Calculations on MnPd2Al4 in R-3m (no spin) with DFT (LDA) (remark: doubtful: it includes the strain energy of another functional's geometry) yield an energy difference ΔE with respect to the ferromagnetically initialised state of 50.74 meV per Mn atom.

Calculations on ordered Zr0.75Ti0.25Pd3 in P-3m1, #164 with r2SCAN+D3(BJ)-ATM yield a formation energy from the elements of -0.81 eV per atom.

With DFT (r2SCAN), we obtain for thallium hexafluoroantimonate in R-3m, #166 (initially C2/m) an atomic volume of 16.5 Å³/atom.

With r2SCAN+SOC, we obtain for CdCu2SiS4 in Ama2, #40 an average DOS within approximately ±0.4 eV of the Fermi level of 0.216 states/eV per atom.

With DFT-PBEsol, we obtain for LiIrF6 in R-3m an average DOS within approximately ±0.2 eV of the Fermi level of 0.784 states/eV per atom, a degree of spin polarisation around EF of -99.94 % and a largest local magnetic moment (spin contribution) of 1.213 μB.

Calculations on AlBSb2 in R3m, #160 with DFT-PBEsol yield an atomic volume of 23.4 Å³/atom.

Calculations on SnZnCu2Se2Te2 in C2, #5 ([001] axis strained by +2.25%, remaining dimensions unchanged) with DFT (LDA) yield an average DOS within approximately ±0.2 eV of the Fermi level of 0.119 states/eV per atom.

With hybrid DFT (HSE06), we obtain for silver thioarsenate in Pmn2_1, #31 ((100) biaxial strain, ε = -1%) a longest center-to-vertex distance in the Ag coordination polyhedron of 2.619 angstrom and a strain perpendicular to the (100) plane of 1.173 %.

Calculations on Al3Ru2 in I4/mmm, #139 with DFT-PBEsol yield an average DOS within approximately ±0.2 eV of the Fermi level of 0.282 states/eV per atom.

Calculations on Au2InBi in P4/mmm (-0.75% uniaxial strain along [100]) with PET-MAD-S 1.6 (machine-learned potential) yield an E_strained − E_unstrained of 0.141 meV atom⁻¹ and a tension-positive uniaxial stress of -0.177 GPa.

Measurements on Ar (solid, Fm-3m) find a band gap of 14.17 eV (Wannier exciton series limit, exciton absorption spectra). With HSE06+D3, we obtain for argon in R-3m, #166 a calculated band-gap energy of 10.20 eV.

In the lab, Pd3V (I4/mmm) shows a volume of 14.34 Å³/atom (diffraction). With optPBE-vdW, we obtain for D022 Pd3V in I4/mmm, #139 (remark: not the ground state) an atomic volume of 14.8 Å³/atom.

With HSEsol, we obtain for Fe4LaCaGe4 in P4/mmm, #123 (in the CaLaRu4Ge4 lattice) a calculated band-gap energy of 0.00 eV.

With DFT (r2SCAN), we obtain for NiPdScCd in F-43m, #216 (remark: without LO-TO splitting) a maximum zone-center phonon frequency (no LO-TO splitting) of 219 1/cm.

With DFT-PBEsol, we obtain for CoNiAgAl3 in I4/mmm (I4/mmm order with 100% unlike pairs) an atomic volume of 13.0 Å³/atom.

Calculations on PtCoBr6 in C2/m, #12 (without spin polarization) with rVV10 yield an atomic volume of 27.0 Å³/atom.